Simulation summary

* HfRu₂P₂ (I4/mmm): rSCAN average volume per atom 14.5 A^3/atom
* rhombohedral barium bismuth oxide, +1.6% uniaxial strain along [0001]: rMS-RPBEl average volume per atom 17.3 A^3/atom; vs experimental value: unstrained BaBiO3 (R-3): volume = 16.52 Å³/atom (diffraction)
* AgRhS₂ (R3̄m): r²SCAN average volume per atom 19.3 A^3/atom
* MgNiCuZn (F4̄3m), at 2.5 GPa: LDA average volume per atom 12.2 A^3/atom
* Sc2PBi (P63/mmc): HISS average volume per atom 22.5 A^3/atom
* ordered Zr₂PSe₁.₅S₀.₅ (Pm), -1.5% uniaxial strain along [100]: rVV10 average volume per atom 22.3 A^3/atom
* ScAg₂Zn (Fm3̄m): PBEsol average volume per atom 16.9 A^3/atom
* In₂GaP₂Sb (P3m1): MS-B86bl average volume per atom 27.2 A^3/atom
* alpha-magnesium dihydride (P4₂/mnm), at 3 GPa: PBEsol average volume per atom 9.5 A^3/atom; vs experimental value: MgH2 (P42/mnm) at ambient pressure: volume = 10.27 Å³/atom (diffraction)
* Ir₅Co₃ (P4/mmm): HSE06 average volume per atom 13.6 A^3/atom
* NbRuIrCo (Pmmm): r²SCAN average volume per atom 13.8 A^3/atom
* BaCuBSe₃ (C2/m), at 4 GPa: MACE-MPA-0 (machine-learned potential) average volume per atom 22.9 A^3/atom